DFT results

hexagonal InO3Y in P63cm, No. 185 / MPB, on r²SCAN with the gap of HSE06 / shortest wavelength at which a waveguide's dispersion is anomalous: 698 nm
Fe3GaSi2 in P-3m1, j: 1.5, double counting: fixed, bands: r2scan, kelvin: 600, wavelength: 5000 / r²SCAN+DMFT at 600 K with J = 1.5 eV and a fixed double counting, paramagnetic, from the conductivity under 0.5 eV / plasma energy of the conductivity under 0.5 eV by DMFT: 4.15 eV
Mn3NaS6 in P-3m1, No. 164 / r²SCAN / bulk modulus: 33 GPa
CuIn3P2S2 in P-4m2 / HSE / theoretical band gap: 1.08 eV
CdCu2Se2SiTe2 in C2, No. 5, temperature: 300, bands: hse06, carriers: holes, doping: 19 / strained cells' stresses (r²SCAN) / longitudinal modulus, as AMSET was given it: 93 GPa
K5Sn2 in R-3m, No. 166 / r²SCAN+rVV10 / volume: 37.8 Å³ per atom
Ge2PtSr in Cmcm, No. 63 / r²SCAN / net moment: 0.00 μB per atom
Nd2Pd2Ag in P4/mbm / r²SCAN, for the best-conducting or the mean polarisation (remark: above a zero of ε1 at 2.70 eV that is too damped to count) / energy of the lowest plasmon for the best-conducting or the mean polarisation: 10.73 eV
zinc-blende AlAs in F-43m / at 0 K, r²SCAN+rVV10 / largest clamped Pockels coefficient r: 1.08 pm/V / clamped n³r in the best direction: 25.4 pm/V / largest clamped n³r over the permittivity along the field: 2.50 pm/V
MgNa2O4Si in Pc, No. 7 / phonons at Γ and the response to a field (r²SCAN) / static permittivity, as AMSET was given it: 5.3 / polar phonon's effective energy: 63 meV
Ge12Ni19 in C2, No. 5 / r²SCAN, quasi-harmonic to first order / mean linear thermal expansion at 300 K by r2SCAN: 12.44 10⁻⁶/K / mean linear thermal expansion from 300 to 1000 K by r2SCAN: 13.1 10⁻⁶/K / mean Grüneisen parameter at 300 K by r2SCAN: 1.98 / thermal pressure coefficient at 300 K by r2SCAN: 6.28 MPa/K
BrIPdTe in P-1, No. 2 / r²SCAN+rVV10 / lattice thermal conductivity along a at 300 K by the Boltzmann equation in r2SCAN: 1.77 W/(m K) / lattice thermal conductivity along b at 300 K by the Boltzmann equation in r2SCAN: 1.85 W/(m K) / lattice thermal conductivity along c at 300 K by the Boltzmann equation in r2SCAN: 0.79 W/(m K) / free path beyond which half of the heat is carried at 300 K by the Boltzmann equation in r2SCAN: 14.2 nm / mean lattice thermal conductivity with one isotope of each element at 300 K by the Boltzmann equation in r2SCAN: 1.44 W/(m K) / share of the heat-carrying phonons' scattering that is by four-phonon collisions at 300 K by the Boltzmann equation in r2SCAN: 10.0 %
As2Te3 in Pnma / HSE06+D3 / theoretical band gap: 0.53 eV [experimental value: As2Te3 (amorphous): optical gap 0.87 eV]
GeN2Ti3 in P63/mmc, No. 194 / r²SCAN / lowest plasma frequency of any direction: 3.44 eV / highest plasma frequency of any direction: 3.67 eV / plasma frequency along a: 3.67 eV / plasma frequency along b: 3.67 eV / plasma frequency along c: 3.44 eV / root-mean-square Fermi velocity: 3.68 10⁵ m/s
S3Tm4 in Cmmm, No. 65 / r²SCAN / energy of formation: -1.89 eV per atom
AsCdSb in R3m, No. 160 / rev-vdW-DF2 / energy of formation: 0.10 eV per atom
Sr2CrNbO6 in Fm-3m / r²SCAN / energy of formation: -3.09 eV per atom
AlHf in P4/mmm, No. 123, (100) surface plane / r²SCAN / work function: 4.27 eV
LaTe4Y2 in Cmcm, No. 63 / r²SCAN+rVV10 / density: 5.91 g/cm³ / energy above competing phases: 17 meV/atom / cohesive energy: 4.98 eV/atom / states at Fermi level: 0.40 per eV per atom
C4NZr5 in R-3m, No. 166 / r²SCAN / volume: 12.9 Å³ per atom
InS3Sc in I41/amd, No. 141 / r²SCAN / electronic permittivity: 6.34
GeO4Zn2 in Pnma, No. 62 / HSE / static permittivity: 6.7 [experimental value: GeO4Zn2 (R-3): static permittivity 7.02 (polycrystal, infrared dispersion analysis)]
O4Ti2V in Fdd2, No. 43 / r²SCAN+U / theoretical Kane energy of the transition across the least direct gap: 0.19 eV / theoretical height of the onset of absorption above the band gap: 0.16 eV / birefringence at 589 nm: 0.136 / refractive index at 589 nm: 2.67
Ga2SiTe in I-42d / r²SCAN / lattice thermal conductivity in its best direction at 300 K by the Boltzmann equation in r2SCAN: 12.24 W/(m K)